DFT results

formula, space group, system, method, remark, result, expt.
trirutile Fe2TeO6(001) slab, -, 17.9 Å thick film, r²SCAN, not the ground state; doubtful: it includes the strain energy of another functional's geometry, surface energy 0.65 J/m2, -
NiSi2, Fm-3m, "substitutional gold impurity at the nickel site, 1 out of 8", GGA-PBEsol, -, density of states within about 0.4 eV of the Fermi level 0.320 states/eV per atom, -
WMo3C4, Imm2, -, MACE-MPA-0 (machine-learned potential), -, lowest optical phonon at the zone centre (negative if imaginary) 144.9 cm⁻¹, -
ScInN2(010) slab, Pmmn, 9.0 Å thick film, RPBE, -, electron affinity 2.37 eV, -
ZnSe(110) slab, -, 12.0 Å thick film, GGA-PBEsol, -, mean distance to the nearest neighbour 2.405 Å; distance between the film's outermost nuclei 10.33 Å; shortest distance between two atoms 2.381 Å, -
MoFePt2, P4/mmm, -, MACE-MPA-0 (machine-learned potential), -, bulk modulus 252 GPa, -
WC-type NbN, P-6m2, -, r²SCAN, -, density of states within about 0.4 eV of the Fermi level 0.123 states/eV per atom, -
SnSSe, C2/m, -, PBE+D3(BJ), -, mean spacing of the layers 5.958 Å, -
Sn4CuAu3, P-3m1, -, PET-MAD-S 1.6 (machine-learned potential), -, shear modulus (Hill average) 21.98 GPa; Young's modulus (Hill average) 60.42 GPa; highest zone-centre vibration of the computed cell 206.1 cm⁻¹; Poisson's ratio (Hill average) 0.374; longitudinal speed of sound in a polycrystal 3.195 km/s; transverse speed of sound in a polycrystal 1.432 km/s, -
Sn3SiO8, Cmmm, "F substituting for O (next to 1 Si and 2 Sn), 1 in 16", SevenNet-l3i5 (machine-learned potential), -, substitution energy -0.18 eV, -
HfPdSi(010) slab, Pnma, 5.8 Å thick film, GGA-PBEsol, -, work function 4.44 eV, -
Au4Al5Ga3, P-43m, -, SevenNet-l3i5 (machine-learned potential), -, volume 19.0 Å³/atom, -
MgCdTeSe, I212121, -, GGA-PBEsol, -, electron effective mass 0.13 m_e, -
ilmenite-type LiNbO3, R-3, -, GGA-PBE, -, volume 11.4 Å³/atom, volume 11.26 Å³/atom (diffraction)
SnGeSb4Te8, C2/m, -, rev-vdW-DF2, -, mean spacing of the layers 13.70 Å, -
MgCd4HgSe3S3, Cm, -, GGA-PBEsol, -, hole mass (harmonic mean over directions) 0.245 m_e; energy of mixing from MgCd4HgSe6 and MgCd4HgS6 in the Cm structure 8.621 meV/atom, -
W4As4I3Br, Pm, -, r²SCAN+D3(BJ), -, density 9.118 g/cm³; mean distance to the nearest neighbour 2.618 Å; lattice constant a 6.179 Å; lattice constant b 3.397 Å; lattice constant c 12.98 Å; β of the conventional cell 90.64 °, -
InGaS2, R3m, "sheet, 1L", HSE06@PBE, -, calculated smallest direct gap 2.957 eV, -
β-Y2Si2O7(110) slab, C2/m, 16.3 Å thick film, GGA-PBE, -, ionization potential 6.31 eV, -
Mn3Sn(0001) slab, P63/mmc, 8.5 Å thick film, PW91, -, density of states within about 0.2 eV of the Fermi level 0.986 states/eV per atom; spin polarisation near the Fermi level -5.26 %; largest spin moment on one atom 2.975 μB, -
PbGeSe2, -, sheet, GGA-PBEsol, -, calculated band gap 0.99 eV, -
PbSb2O6-type CaSb2O6, P-31m, -, HSE06, -, calculated band gap 4.74 eV, "band gap 5.0 eV (powder, optical)"
CaBe2Ge2(100) slab, P4/nmm, 7.9 Å thick film, rSCAN, -, work function 4.03 eV, -
hcp Pd(10-10) slab, -, 18.8 Å thick film, r²SCAN, doubtful: it includes the strain energy of another functional's geometry, surface energy 1.55 J/m2, "Pd (fcc, Fm-3m): mean surface energy 2.1 J/m²"
MgCdCl4, C2/m, "sheet, number of layers: 2", WC, -, calculated band gap 3.98 eV, -
MoReS3Se, Pm, "sheet, number of layers: 2", LDA, doubtful, work function 4.40 eV, -
Mg4CdO5(010) slab, Immm, 6.5 Å thick film, PBE+D3, -, calculated smallest direct gap 2.339 eV, -
Ge3Si7C2, Cm, -, r²SCAN, -, formation energy 0.22 eV/atom, -
cubic BaHfS3, -, "neutral missing sulfur atom, 40-site supercell, all Δμ = 0 relative to the elemental phases", GGA-PBE, doubtful, formation energy 2.30 eV, -
ScGe2SbSe5, P3m1, "sheet, 1L", GGA-PBE, -, electron effective mass 0.36 m_e, -
V2RuFe(110) slab, P4/mmm, 6.2 Å thick film, GGA-PBEsol, doubtful, largest spin moment on one atom 0.899 μB, -
HfZrO4(100) slab, Cmmm, 6.9 Å thick film, rev-vdW-DF2, doubtful: the cell isn't fully relaxed, ionization potential 7.59 eV, -